r²SCAN predicts that orthorhombic ZnSiN2 [Pna21] has a calculated band gap of 3.87 eV.
GGA-PBE predicts that CuPN2 [P42/mmc] has a calculated band gap of 0.88 eV.
DD-RSH-CAM predicts that K4BeP2 [R-3m] has a calculated band gap of 2.63 eV.
r²SCAN gives V5Si3B [P63/mcm, hexagonal] a calculated band gap of 0.00 eV.
HSE gives KWSbO6 [P4/nmm, tetragonal] a calculated band gap of 3.95 eV.
HSE gives KBeSbF6 [P21] a calculated band gap of 6.71 eV.
HSE predicts that SbAs [R3m, rhombohedral] has a calculated band gap of 0.00 eV. Experimentally, SbAs (R3m) has a band gap of 0 eV (metallic, no gap).
HSE predicts that Rb2TlPBr6 [Fm-3m] has a calculated band gap of 1.05 eV.
HSE gives Na3CuF4 [Cm, monoclinic] a calculated band gap of 3.15 eV.
evGW0 gives SrAlSnH [P3m1] a calculated band gap of 1.16 eV.
GGA-PBE predicts that Ti3N4 [P63/m, hexagonal] has a calculated band gap of 1.55 eV. When Ti3N4 (phase not stated) is measured, the optical gap is 0.93 eV.
r2SCANh gives Tl3AsO4 [I-42m] a calculated band gap of 1.34 eV.